DFT results

Crystal; Symmetry; Case; experiment; Method; Formation energy from the elements [eV per atom]
HfZrN2; P-6m2; -; -; PBEsol; -1.87
TiAlN2; P-4m2; -; -; PET-OMAD-S (machine-learned potential); -1.35
ordered Ta0.5Nb0.5N; P-6m2; -; -; PBEsol; -1.33
2H-CuGaO2; -; -; -; PBEsol; -1.38
AuAlGa; F-43m; (1+1) SL; -; r2SCAN; -0.35
HfWMoC2; R3m; -; -; PET-MAD-S 1.6 (machine-learned potential); -0.29
HfMoN2; P-6m2; -; -; PBEsol; -0.99
GaScIn2N4; I-4m2; -; -; PBEsol; -0.43
BeTiSi; P63/mmc; -; -; LDA; -0.59
NaPCO; R3m; -; -; PBEsol; -0.46
NbMo; Pm-3m; -; -; SevenNet-l3i5 (machine-learned potential); -0.14
InGaPAs; P3m1; -; -; SevenNet-0 (machine-learned potential); -0.29
TiMo2B6; R-3m; -; -; PBE; -0.58
AgCuTi; P3m1; -; -; optB88-vdW; 0.09
ordered Cd0.25Zn0.75Se; Cm; -; -; PBEsol; -0.62
TiZn3; Fm-3m; -; -; PET-OMat-S (machine-learned potential); -0.09
CdHgSSe; P3m1; -; -; WC; -0.43
LaPt2B2C; I4/mmm; -; -; PBEsol; -0.67
HfTaC2; P4/nmm; 2 + 2 superlattice; -; PBEsol; -0.85
AlB2-type HfB2; P6/mmm; -; formation enthalpy -323.3 kJ/mol (298 K, Langmuir evaporation near 2600 K); PBEsol; -1.09
Hf2TaC2N; P-3m1; -; -; PBEsol; -1.29
WRe; Pm-3m; -; -; revPBE; 0.08
CaNiBN; P4/nmm; -; -; MACE-MPA-0 (machine-learned potential); -0.91
AlIn2P2As; I-4m2; -; -; LDA; -0.32